Simulation summary

Experimentally, BaTiO3 (P4mm) has a band gap of 3.3 eV (n-type). Experimentally, BaTiO3 (tetragonal, P4mm) has a smallest direct gap of 3.13 eV (single crystal, 298 K, from k^2 extrapolation, optical absorption edge).
Q: What does HSE06 give for rhombohedral BaTiO₃?
A: The calculated lowest direct bandgap is 4.33 eV and the calculated Eg^SOC is 3.95 eV.

In the lab, SiO2 (P42/mnm) shows an optical gap of 8.75 eV (single crystal, 290 K, optical absorption threshold).
Task: estimate the HSE06 result for SiO2 (I-43m).
Answer: calculated lowest direct bandgap 7.67 eV

Task: estimate the HSE06 result for Al1 Be1 Cu1 S7 Si2 (P6₁).
Answer: calculated lowest direct bandgap 2.78 eV

Q: What does HSE06 give for Be1 N4 Si2 Sr1 (P-62c)?
A: The calculated lowest direct bandgap is 4.21 eV and the calculated Eg^SOC is 4.20 eV.